When BaMg2Bi2 in P-3m1 is calculated with hybrid DFT (HSE06), the calculated direct band gap is 1.12 eV. When CdCN2 in R-3m is calculated with hybrid DFT (HSE06), the calculated direct band gap is 3.68 eV, the density ρ is 4.75 g/cm³ and the energy above the lowest-energy combination of other phases is 99 meV atom⁻¹. We ran r2SCAN+rVV10 on Cu2FeGaTe4 in P-4m2 and found that its calculated direct band gap is 0.34 eV. We ran hybrid DFT (HSE06) on 3R-ZnIn2S4 and found that its calculated direct band gap is 1.04 eV. When it is measured, the optical gap is 2.99 eV (from a fit that assumes a direct allowed transition, at 91 K, by optical absorption, on a single crystal). When BaZnGeSe4 in I222 is calculated with DFT (r2SCAN), the calculated direct band gap is 2.11 eV. Experiment gives BaZnGeSe4 (Ama2) a band gap of 2.46 eV (powder). When LuTaN2 in R3m is calculated with DFT (r2SCAN), the calculated direct band gap is 0.64 eV. When TlSmSe2 in R-3m is calculated with hybrid DFT (HSE06) (remark: 4f levels left out), the calculated direct band gap is 2.47 eV. When CuSi2P3 in Cc is calculated with hybrid DFT (HSE06), the calculated direct band gap is 0.99 eV, the density ρ is 3.28 g/cm³ and the energy above the lowest-energy combination of other phases is -81 meV atom⁻¹. We ran hybrid DFT (HSE06) on LiF in P63mc and found that its calculated direct band gap is 10.08 eV. When LiF (Fm-3m) is measured, the optical gap is 12.6 eV (lowest exciton). When Li5BiSe4 in Immm is calculated with hybrid DFT (HSE06), the calculated direct band gap is 2.29 eV. When KSbS2 in P21/c is calculated with hybrid DFT (HSE06), the calculated direct band gap is 2.30 eV. Experimentally, KSbS2 (C2/c) has a band gap of 1.67 eV (polycrystal, 300 K, database entry flagged as not calculated). We ran hybrid DFT (HSE06) on ZrSnF6 in Fm-3m and found that its calculated direct band gap is 5.57 eV. We ran DFT (r2SCAN) on ZnCN2 in I-42d and found that its calculated direct band gap is 4.25 eV. When K2NbO3(OH) in Pc is calculated with hybrid DFT (HSE06), the calculated direct band gap is 3.80 eV. We ran r2SCAN+rVV10 on Pt2TiS6 in P-31m and found that its calculated direct band gap is 0.78 eV. When BaSiN2 in Cmce is calculated with hybrid DFT (HSE06), the calculated direct band gap is 4.30 eV. Experiment gives it an optical gap of 4.1 eV (roughly, at an unstated temperature).